Calculated properties

At the GW (G0W0 from PBEsol) level, InGa3Te4 [P3m1] (remark: doubtful: the step to a band edge, which was taken from another method's bands, may not hold here) shows a calculated band gap of 0.6 eV. According to DFT (PBE), dhcp Co [P63/mmc] has a minimum optical phonon frequency ω_min at the Γ point (imaginary modes negative) of 109.2 1/cm. According to PBE+D3(BJ), Ag4Sb4Se7S [R3m] has a calculated band gap of 0.0 eV. According to SevenNet-l3i5 (machine-learned potential), Hf4Ni3P8 [P-4m2] has an enthalpy of formation of -0.9 eV per atom. According to GFN1-xTB (tight binding), SnSi7C8 [Cm] (-4.5% uniaxial strain along [001], other dimensions held) has a mh* (harmonic average over directions) of 1.268 m_0. According to DFT (PBEsol), a 2D form of ZrSSe (remark: doubtful) has an ionization energy of 5.8 eV. According to DFT (PBEsol), MnFeCo2 [P2/m] (+2.4% biaxial strain in the (010) plane, other dimensions held) (remark: doubtful) has a D(E) averaged from about 0.2 eV below to about 0.2 eV above EF of 1.096 states/eV per atom and a strain energy of 15.23 meV atom⁻¹. At the SevenNet-l3i5+D3(BJ) (machine-learned potential) level, BaSnTi2O6 [Imm2] shows a volume of 13 Å^3/atom. According to r2SCAN+D3(BJ)-ATM, NaMoSO [R3m] (+2% biaxial strain in the (0001) plane, other dimensions held) has a D(E) averaged from about 0.2 eV below to about 0.2 eV above EF of 0.418 states/eV per atom, an average vF of 4.557 10⁵ m/s, a strain energy of 8.644 meV atom⁻¹ and a mean in-plane normal stress in the tension-positive convention of 4.893 GPa. According to GFN1-xTB (tight binding), a 2D form of NbWS4 (+1.6% biaxial strain in its plane) has a calculated band gap of 0.0 eV. According to SevenNet-l3i5 (machine-learned potential), PdNiSi [P3m1] (+0.5% uniaxial strain along [1-100]) has a volume of 13 Å^3/atom. At the DFT (PBE) level, rock salt LaP shows a volume of 28 Å^3/atom. When it is measured, the volume is 27.18 Å³/atom (diffraction). At the AM05 level, CrSi2 [Fm-3m] shows a D(E) averaged from about 0.2 eV below to about 0.2 eV above EF of 0.822 states/eV per atom, an average vF of 4.161 10⁵ m/s, a spin polarisation near the Fermi level of -9.91 % and a largest atomic spin magnetic moment of 2.077 Bohr magnetons. At the SevenNet-l3i5+D3(BJ) (machine-learned potential) level, HfZr2Se6 [C2/m] (+0.8% uniaxial strain along [100]) shows a volume of 25 Å^3/atom. At the MEAM (force field) level, TiNiAl2 [I4/mmm] (+4.5% uniaxial strain along [001]) (remark: doubtful: it relaxed to a cell whose proportions differ from the given one's by over 8%) shows a volume of 15 Å^3/atom. According to DFT (PBEsol), a 2D form of VFeCl6 has an average distance from each atom to its closest neighbor of 2.336 angstrom, a height difference Δz between the highest and lowest atoms of 2.702 angstrom, a cell length a of 5.986 angstrom and a ⟨dNN⟩ (V site, 6-fold coordination) of 2.329 angstrom. At the r2SCAN+rVV10 level, CdHgC2S6 [R-3] shows a calculated direct gap Eg,dir of 1.312 eV. According to HSE06 hybrid DFT, ScAlSi2O7 [C2] (-0.75% biaxial strain in the (100) plane) has a calculated band gap of 6.5 eV. At the MACE-MPA-0 (machine-learned potential) level, Zr3Sc [Pm-3m] shows an isotropic aggregate VP of 4.475 km s⁻¹, a polycrystalline transverse sound velocity of 2.361 km s⁻¹ and a θD from the mean sound velocity of 275.8 K. At the DFT (PBEsol) level, TiCo2Hg [Fm-3m] (remark: without LO-TO splitting) shows a top zone-centre optical mode of 234 1/cm. According to DFT (PBE), ReMoN2O2 [Pc] (at 2 GPa) has a longest center-to-vertex distance in the Mo coordination polyhedron of 2.143 angstrom and a volumetric strain of -0.740 %. At the PET-OMat-S (machine-learned potential) level, SrNaIn2 [Fm-3m] (-2.4% uniaxial strain along [110]) shows a minimum optical phonon frequency ω_min at the Γ point (imaginary modes negative) of 56.80 1/cm. According to DFT (PBEsol), CoAg [P3m1] (-1% biaxial strain in the (0001) plane) has a strain along the (0001) plane normal of 0.778 %. According to optB88-vdW, MoW3S8 [Imm2] (+0.8% biaxial strain in the (001) plane) has a mh* (harmonic average over directions) of 0.665 m_0.